First-principles data

Crystal & Space group & Functional & Cell volume per atom [Å^3/atom] & expt. \\
\hline
K3O(NO2) & I4cm & GGA-PBE & 20.2 & volume = 19.74 Å³/atom (diffraction) \\